the CuKTe (11-20) surface (P63/mmc, hexagonal) (6.6 Å thick layer) was studied in HSE12s, where its E_vac − E_CBM equals 2.30 eV.
The Ga_Ag defect in monoclinic Ag2CO3 (site fraction 1/12) was studied in HSE06 hybrid DFT (remark: doubtful: it includes the strain energy of another functional's geometry), where its substitutional energy equals -1.18 eV.
Within MACE-MPA-0 (machine-learned potential), the Mn_Mo defect in Chevrel-phase Mo3S4 (site fraction 1/12) is found to have a substitutional energy of 0.12 eV.
Within HSE06 hybrid DFT, the MgRbSb (100) surface (P4/nmm, tetragonal) (17.0 Å thick layer) is found to have a surface energy per unit area of 0.42 J/m2.
rutile VO2 (P42/mnm) was studied in DFT (PBEsol), where its volume equals 9.6 A^3/atom. As measured, VO2 (P42/mnm) has a volume of 9.77 Å³/atom (diffraction).
A neutral Cu interstitial in In4PAs2Sb (P1) (32-atom cell) was studied in r2SCAN meta-GGA, where its largest displacement of a host atom equals 0.144 Å.
S5SiY6 (C2/m, monoclinic) was studied in HSE06 hybrid DFT, where its average DOS within approximately ±0.4 eV of the Fermi level equals 0.326 states/eV per atom, its GH equals 56.90 GPa, its Hill Young's modulus EH equals 141.2 GPa and its Voigt-Reuss-Hill Poisson ratio ν_VRH equals 0.241.
The Pd_Si defect in β-N4Si3 (site fraction 1/18) was studied in MS-B86bl, where its substitutional energy equals 8.44 eV.
The Cd_Ag defect in AgLaPt4 (F-43m, cubic) (site fraction 1/4) was studied in DFT-LDA, where its substitutional energy equals -0.70 eV.
Within PET-OMat-S (machine-learned potential), NiSSb (P213, cubic) is found to have a volume of 17.5 A^3/atom. In the lab, it shows a volume of 17.41 Å³/atom (diffraction).
CuHf2Pd (P4/mmm, tetragonal) was studied in r2SCAN meta-GGA, where its average DOS within approximately ±0.4 eV of the Fermi level equals 0.864 states/eV per atom.
Within DD-PBE0, the neutral O_i defect in IrO12Y6 (R-3, rhombohedral) (supercell of 38 atoms) is found to have a calculated largest Eg near the Fermi energy of 2.697 eV, a calculated E_LUMO − E_HOMO of 1.974 eV, a total magnetization of the cell of 6 μ_B and a largest atomic spin magnetic moment of 1.435 μ_B.
Within DFT (PBEsol), the neutral Ru_Pt defect in Pt2Ru (I4/mmm, tetragonal) (supercell size: 27 atoms, chemical potential limit: Ru-rich) is found to have an E_form of -0.15 eV.
Within DFT (PBEsol), the CoMoTiV (110) surface (P4mm, tetragonal) (6.4 Å thick layer) is found to have an E_vac − EF of 4.51 eV.
Within HSE06 hybrid DFT, the Sc_Hf defect in CoHfSi (Pnma, orthorhombic) (site fraction 1/8) (remark: doubtful: it includes the strain energy of another functional's geometry) is found to have a substitutional energy of 0.09 eV.
Within DFT (PBEsol), the (11-20) surface of RbGaSbH (P3m1) (8.7 Å film) is found to have a surface energy per unit area of 0.41 J/m2.
Within DFT (PBEsol), β-Li3TaO4 (C2/c) is found to have a heat of formation of -2.56 eV per atom.
Within PET-OMat-S (machine-learned potential), La2NiN2 (Fmmm) is found to have an elastic stiffness constant C44 of 34.74 GPa, a Voigt-Reuss-Hill Poisson ratio ν_VRH of 0.295, an isotropic aggregate VP of 4.998 km/s, an aggregate shear-wave velocity VS of 2.694 km/s and an elastic Debye temperature θD of 347.6 K.
Mo2Nb2S3Se5 (P3m1, trigonal) was studied in HSE06 hybrid DFT, where its average DOS within approximately ±0.4 eV of the Fermi level equals 0.353 states/eV per atom.
The (110) surface of ZrCuGaSe3 (Cmcm) (10.8 Å film) was studied in r2SCAN meta-GGA, where its IP equals 5.18 eV.
BrO4Rb (Pnma, orthorhombic) was studied in N12-SX, where its calculated minimum direct band gap equals 5.945 eV.
Zr3TiS8 (R-3m) was studied in HSE06+D3, where its calculated minimum direct band gap equals 1.343 eV.
Within r2SCAN meta-GGA, Hf substituting for La in LaYZnAl (F-43m) (1 in 8) is found to have an average DOS within approximately ±0.4 eV of the Fermi level of 0.656 states/eV per atom.
Within r2SCAN meta-GGA, Ta2Mo (P-3m1) is found to have a lattice constant a of 4.600 Å and a c lattice constant of 5.596 Å.